Calculated properties

According to r2SCAN+rVV10, the CdO (110) surface (space group #225) (film thickness 9.9 Å) has a calculated electronic band gap of 0.00 eV. As measured, bulk CdO (Fm-3m) has an optical gap of 2.5 eV (direct).
At the HSE06@PBE level, a free-standing 2D crystal of AlGaSeS shows a calculated electronic band gap of 2.88 eV.
According to DFT-PBEsol, the Ni2GaAs (100) surface (space group #31) (film thickness 3.4 Å) has a calculated electronic band gap of 0.00 eV.
At the DFT (LDA) level, a (100)-oriented slab of MgAg3 (~8 Å thick, outermost Mg replaced by Cd) shows a calculated electronic band gap of 0.00 eV.
At the HSE06@PBE level, the ordered Hf0.5Zr0.5O2 (100) surface (space group #59) (film thickness 3.5 Å) shows a calculated electronic band gap of 5.49 eV.
At the DFT-PBE level, the ordered CsCl0.2Br0.8 (100) surface (space group #87) (film thickness 11.3 Å) shows a calculated electronic band gap of 4.49 eV.
According to WC, NiFe2Co (space group #187) has a calculated electronic band gap of 0.00 eV.
At the PW91 level, a (0001)-oriented slab of Cu3Sn (~9 Å thick, outermost Sn replaced by Ga) shows a calculated electronic band gap of 0.00 eV.
According to DFT-PBEsol, a (001)-oriented slab of ordered PtGe0.5Si0.5 (film thickness ~7 Å, plane indexed on the ordered lattice) has a calculated electronic band gap of 0.00 eV.
According to PBE0, Sb2Se3 (space group #62) has a calculated electronic band gap of 1.94 eV. As measured, Sb2Se3 (Pnma) has a band gap of 1.2 eV (orthorhombic, 0 K, approximate).
At the DFT-PBE level, the ordered InP0.5As0.5 (11-20) surface (space group #156) (film thickness 4.2 Å) shows a calculated electronic band gap of 1.94 eV.
According to PBE+D3(BJ), the ordered HgSe0.2Te0.8 (010) surface (space group #8) (film thickness 4.6 Å) has a calculated electronic band gap of 1.47 eV.
According to DFT-r2SCAN, the (110) surface of SiGe (space group Imm2) (3.4 Å film, hydrogen-capped) has a calculated electronic band gap of 2.07 eV. As measured, Si0.5Ge0.5 (alloy, amorphous) has an optical gap of 1.45 eV (film, hydrogenated a-Si,Ge:H, about 50 at.% Ge, glow discharge, Tauc plot).
At the DFT-HSE06 level, BaSrTe2O6 (space group #6) shows a calculated electronic band gap of 3.07 eV.
At the DFT-r2SCAN level, Ni2MnGa (space group #139) shows a calculated electronic band gap of 0.00 eV. When Ni2MnGa (phase not stated) is measured, the band gap is 0 eV (metallic, no gap).
At the DFT-PBE level, the ordered Ga0.2Al0.8Sb (11-20) surface (space group #160) (film thickness 4.4 Å) shows a calculated electronic band gap of 1.37 eV. In experiments on Ga0.2Al0.8Sb (alloy, F-43m), the band gap is 1.49 eV (300 K, cast ingot, p-type 8.6e17 to 2.8e18 cm-3, optical).
At the RPBE level, Ge4SnSiN8 (space group #82) shows a calculated electronic band gap of 1.46 eV.
According to r2SCAN+rVV10, the orthorhombic LiInSe2 (010) surface (film thickness 4.3 Å) has a calculated electronic band gap of 2.69 eV. In experiments on bulk LiInSe2 (orthorhombic, Pna21), the band gap is 2.86 eV (direct).
At the HSE06@PBE level, ordered Ga0.5Al0.5N (space group #31) shows a calculated electronic band gap of 4.28 eV.
At the HSE06@PBE level, a free-standing 2D crystal of ordered GeS0.5Se0.5 (space group #11) (3-layer-thick film) shows a calculated electronic band gap of 1.66 eV. In experiments on bulk GeS0.5Se0.5 (alloy, Pnma), the band gap is 1.38 eV (polarised absorption and photoreflectance).
At the HSE06@PBE level, the InGa2P2As (100) surface (space group #44) (film thickness 4.0 Å) shows a calculated electronic band gap of 2.47 eV.
According to DFT-PBEsol, the (001) surface of TiNbN2 (space group I41/amd) (4.3 Å film) has a calculated electronic band gap of 0.00 eV.
At the HSE06@PBE level, the GaAlO3 (0001) surface (space group #148) (film thickness 4.4 Å) shows a calculated electronic band gap of 4.56 eV. In experiments on GaAlO3 (alloy, R-3c), the band gap is 6.45 eV (film, XPS energy-loss onset).
At the optB86b-vdW level, Al5BN6 (space group #189) shows a calculated electronic band gap of 2.20 eV.
According to DFT (LDA), a sheet of CrBr3 (space group R-3) (1 layer) has a calculated electronic band gap of 1.34 eV. Experiment gives bulk CrBr3 (R-3) an optical gap of 1.68 eV (4.2 K, optical absorption).
According to DFT-PBEsol, half-Heusler HfPtGe has a calculated electronic band gap of 1.14 eV.
At the DFT (LDA) level, Cd2Hg2ZnTe5 (space group R3m) shows a calculated electronic band gap of 0.00 eV.
At the DFT-PBE level, the TiSi (110) surface (space group #225) (film thickness 5.4 Å) shows a calculated electronic band gap of 0.00 eV. In experiments on bulk TiSi (Pnma), the band gap is 0 eV (metallic, no gap).
According to PBEsol0, the Pb4SnSe5 (11-20) surface (space group #166) (film thickness 8.6 Å) has a calculated electronic band gap of 1.88 eV.
At the DFT (LDA) level, the Nb2O5 (010) surface (space group #59) (film thickness 19.3 Å) shows a calculated electronic band gap of 0.88 eV. Measurements on Nb2O5 (phase not stated) find a band gap of 3.4 eV (n-type).
According to DFT-HSE06, SnSi2 (space group #156) has a calculated electronic band gap of 0.59 eV.
According to PBE0@PBE, the Mg2CdO3 (010) surface (space group #71) (film thickness 6.7 Å) has a calculated electronic band gap of 3.95 eV.